At the DFT-PBEsol level, spinel Ga2ZnO4 in Fd-3m (-0.8% [001] uniaxial strain) shows a mean atomic volume of 10 Å3/atom. According to PET-MAD-S 1.6 (machine-learned potential), BaAgCuBi2 in P4/nmm has a mean atomic volume of 27 Å3/atom. At the DFT-PBEsol level, beta-Cr2N in P-31m (at 16 GPa) shows a mean atomic volume of 9 Å3/atom. When Cr2N (P-31m) at ambient pressure is measured, the volume is 9.97 Å³/atom (diffraction). At the DFT (LDA) level, MnRbSb in P4/nmm (remark: not the ground state) shows a mean atomic volume of 29 Å3/atom. In the lab, it shows a volume of 31.60 Å³/atom (diffraction).